Simulation summary

PBEsol predicts that Sn3Si (space group P-4m2) has an elastic constant C44 of 33.07 GPa.
PET-OMAD-S (machine-learned potential) gives InBSi (space group P6_3/mmc) an elastic constant C44 of 2.23 GPa and a ν_VRH of 0.386.
MACE-MPA-0 (machine-learned potential) predicts that ZnSnPAs (space group P3m1) has an elastic constant C44 of 13.70 GPa.
PBEsol gives Sn3Si7 (space group R3m) an elastic constant C44 of 39.01 GPa, a ν_VRH of 0.254, a Vickers hardness H_V from an empirical formula of 6.219 GPa, a polycrystalline longitudinal elastic wave velocity v_l of 5.722 km s⁻¹, a transverse sound velocity v_t of the polycrystalline aggregate of 3.285 km s⁻¹ and a Debye temperature from elastic constants of 376.3 K.
SevenNet-0 (machine-learned potential) predicts that NbTiN2 (space group P4/mmm) (on the lattice of HfTiN2) has an elastic constant C44 of 55.38 GPa, a ν_VRH of 0.342, a polycrystalline longitudinal elastic wave velocity v_l of 7.693 km s⁻¹, a transverse sound velocity v_t of the polycrystalline aggregate of 3.771 km s⁻¹ and a Debye temperature from elastic constants of 570.9 K.
PET-OMat-S+D3(BJ) (machine-learned potential) predicts that InGa3Se3S (space group P3m1) has an elastic constant C44 of 11.07 GPa and a ν_VRH of 0.245.
rVV10 predicts that WMoS2Te2 (space group P-6m2) has an elastic constant C44 of 14.99 GPa and a ν_VRH of 0.249.
LDA gives InGa2Sb3 (space group I-4m2) (remark: doubtful) an elastic constant C44 of 35.27 GPa, a ν_VRH of 0.274, a Vickers hardness H_V from an empirical formula of 4.192 GPa, a polycrystalline longitudinal elastic wave velocity v_l of 3.932 km s⁻¹, a transverse sound velocity v_t of the polycrystalline aggregate of 2.194 km s⁻¹ and a Debye temperature from elastic constants of 234.8 K.
r2SCAN predicts that hafnium monoboride (HfB) (space group Fm-3m) (on the lattice of HfC) (remark: doubtful) has an elastic constant C44 of 71.93 GPa.
PET-OMAD-S (machine-learned potential) predicts that Hf5Al2C3 (space group R-3m) has an elastic constant C44 of 96.57 GPa, a ν_VRH of 0.217, a polycrystalline longitudinal elastic wave velocity v_l of 5.042 km s⁻¹, a transverse sound velocity v_t of the polycrystalline aggregate of 3.030 km s⁻¹ and a Debye temperature from elastic constants of 399.9 K.
rigid-ion Morse (force field) predicts that MgZn4O5 (space group I-4m2) has an elastic constant C44 of 66.08 GPa.
MACE-MPA-0 (machine-learned potential) gives SnSrHf2O6 (space group P4/mmm) an elastic constant C44 of 48.74 GPa, a ν_VRH of 0.305, a polycrystalline longitudinal elastic wave velocity v_l of 5.885 km s⁻¹, a transverse sound velocity v_t of the polycrystalline aggregate of 3.118 km s⁻¹ and a Debye temperature from elastic constants of 428.5 K.
revTPSS predicts that W (space group Im-3m) has an elastic constant C44 of 162.1 GPa, a ν_VRH of 0.285, a polycrystalline longitudinal elastic wave velocity v_l of 5.329 km s⁻¹, a transverse sound velocity v_t of the polycrystalline aggregate of 2.924 km s⁻¹ and a Debye temperature from elastic constants of 386.5 K. Experimentally, W (Im-3m) has a C44 of 151.4 GPa (cubic, single crystal, 293 K), a Poisson's ratio of 0.28 (polycrystal, 295 K), a longitudinal speed of sound of 5.18 km/s (ultrasonic), a transverse speed of sound of 2.89 km/s (polycrystal, 295 K) and a Debye temperature of 310 K (3-layer polytype, calorimetric, fitted where Cm = half of 3R).
AM05 predicts that titanium(IV) carbide (TiC) (space group Fm-3m) (on the lattice of HfC) has an elastic constant C44 of 133.7 GPa, a ν_VRH of 0.127, a polycrystalline longitudinal elastic wave velocity v_l of 7.558 km s⁻¹, a transverse sound velocity v_t of the polycrystalline aggregate of 4.939 km s⁻¹ and a Debye temperature from elastic constants of 700.9 K. When unstrained TiC (face centered cubic, Fm-3m) is measured, the Poisson's ratio is 0.19.
rigid-ion Morse (force field) gives Ba3ZrSn2O9 (space group P-3m1) an elastic constant C44 of 96.70 GPa.
MACE-MPA-0 (machine-learned potential) predicts that Hf2ZrCN2 (space group I4/mmm) has an elastic constant C44 of 149.8 GPa, a ν_VRH of 0.249, a polycrystalline longitudinal elastic wave velocity v_l of 6.643 km s⁻¹, a transverse sound velocity v_t of the polycrystalline aggregate of 3.841 km s⁻¹ and a Debye temperature from elastic constants of 554.2 K.
PBE gives TiRuTe (space group F-43m) (on the lattice of TiFeTe) an elastic constant C44 of 66.99 GPa, a ν_VRH of 0.378, a polycrystalline longitudinal elastic wave velocity v_l of 6.173 km s⁻¹, a transverse sound velocity v_t of the polycrystalline aggregate of 2.731 km s⁻¹ and a Debye temperature from elastic constants of 357.3 K.
PET-OMat-S (machine-learned potential) predicts that Ag9InSn2 (space group P-6m2) has an elastic constant C44 of 10.00 GPa.
LDA predicts that Ta2VN3 (space group R32) has an elastic constant C44 of 264.6 GPa, a ν_VRH of 0.222, a polycrystalline longitudinal elastic wave velocity v_l of 7.466 km s⁻¹, a transverse sound velocity v_t of the polycrystalline aggregate of 4.465 km s⁻¹ and a Debye temperature from elastic constants of 688.4 K.
PET-OMAD-S (machine-learned potential) predicts that Pb2Si4C3Ge3 (space group P3m1) has an elastic constant C44 of 41.06 GPa, a ν_VRH of 0.272, a polycrystalline longitudinal elastic wave velocity v_l of 5.111 km s⁻¹, a transverse sound velocity v_t of the polycrystalline aggregate of 2.858 km s⁻¹ and a Debye temperature from elastic constants of 360.2 K.
PBEsol predicts that rock salt columbium carbide (space group Fm-3m) has an elastic constant C44 of 174.2 GPa. Experiment gives it a C44 of 150 GPa (rock salt, single crystal).
r2SCAN gives SnSi3 (space group P3m1) an elastic constant C44 of 41.21 GPa, a ν_VRH of 0.224, a Vickers hardness H_V from an empirical formula of 7.829 GPa, a polycrystalline longitudinal elastic wave velocity v_l of 6.369 km s⁻¹, a transverse sound velocity v_t of the polycrystalline aggregate of 3.799 km s⁻¹ and a Debye temperature from elastic constants of 437.4 K.
MACE-MPA-0 (machine-learned potential) gives InB4N5 (space group R3m) (remark: doubtful: it relaxed to a cell whose proportions differ from the given one's by over 8%) an elastic constant C44 of 114.8 GPa, a ν_VRH of 0.267, a polycrystalline longitudinal elastic wave velocity v_l of 9.663 km s⁻¹, a transverse sound velocity v_t of the polycrystalline aggregate of 5.451 km s⁻¹ and a Debye temperature from elastic constants of 916.9 K.
LDA predicts that ZnPbPAs (space group P3m1) has an elastic constant C44 of 18.19 GPa.